tetragonal perovskite potassium manganese fluoride in I4/mcm, tetragonal, [001] axis strained uniaxially by +1.5% | HSE06 (remark: not the ground state) | computed E_gap 3.9 eV
Co15Mn in Pm-3m, cubic | SevenNet-l3i5 (machine-learned potential) | lowest optical phonon frequency at Γ (imaginary shown as negative) -69.66 1/cm
cinnabar-type mercury selenide | PET-OMat-S+D3(BJ) (machine-learned potential) | average volume per atom 26 A^3/atom; vs measured: HgSe (F-43m): volume 28.07 Å³/atom (diffraction)
Hg2RbScTe4 in I222, orthorhombic | HSE06 | longest Hg bond length in the first coordination shell 2.657 Å
NaLiPb2Cl6 in R3 | PBEsol | ρ 4.178 g/cm³ | average distance from each atom to its closest neighbor 2.650 Å | lattice parameter along the a axis 7.021 Å | unit-cell parameter c 18.35 Å | Pb-site bond distance averaged over the first neighbor shell 2.864 Å
Co5Ir in P4/mmm, tetragonal | WC (remark: doubtful: it includes the strain energy of another functional's geometry) | heat of formation 0.1 eV atom⁻¹
C8H32B6CrO2 in P2_1/c, monoclinic | rVV10 (remark: not the ground state; doubtful: a reported test of magnetic order or of stability may not show what is said of it) | maximum local spin moment 1.549 μB
C4H4FN3O in P2_1/c, monoclinic | HSE06+D3 | lattice parameter along the a axis 4.090 Å | lattice parameter b 9.465 Å | unit-cell parameter c 13.14 Å | ρ 1.751 g/cm³ | average distance from each atom to its closest neighbor 1.164 Å | lattice parameter β (conventional cell) 105.7 degrees; vs measured: a = 4.063 Å (single crystal, 150 K, single-crystal X-ray diffraction, on the paper's own axes)
MoTa2W4 in R-3m, rhombohedral | PET-OMat-S (machine-learned potential) | heat of formation -0.1 eV atom⁻¹
Fe4Ti5W in P4/mmm, tetragonal, 4 GPa | mTASK | computed E_gap 0.0 eV
Pt3S3SeTe2 in P3m1, trigonal, P3m1-type order, 17% pairs of dissimilar atoms | rev-vdW-DF2 | electronic DOS in a window of about ±0.4 eV centered on the Fermi energy 0.320 states/eV per atom | ΔE relative to the P3m1 ordered structure (33% unlike pairs) 0.704 meV atom⁻¹
orthorhombic tungsten monoboride, [010] axis strained uniaxially by -1.6% | r2SCAN | lattice parameter along the a axis 3.179 Å | lattice parameter b 8.314 Å | unit-cell parameter c 3.114 Å | ρ 15.71 g/cm³ | average distance from each atom to its closest neighbor 2.099 Å | smallest first-neighbour distance of tungsten 2.328 Å; vs measured: WB (Cmcm): a = 3.135, b = 8.454, c = 3.066 Å (on the paper's own axes); unstrained WB (β, Cmcm): density 16 g/cm³
Ni3Se4V in Imm2, orthorhombic | PET-OMat-S (machine-learned potential) | K0 40 GPa
platinum trifluoride in P321, trigonal | LAK | electronic DOS in a window of about ±0.4 eV centered on the Fermi energy 0.357 states/eV per atom
C4H9NO4Se in Pc, monoclinic | rVV10 | heat of formation -0.6 eV atom⁻¹
LaW2Si2C in P4/mmm | MACE-MPA-0 (machine-learned potential) | lowest optical phonon frequency at Γ (imaginary shown as negative) 94.37 1/cm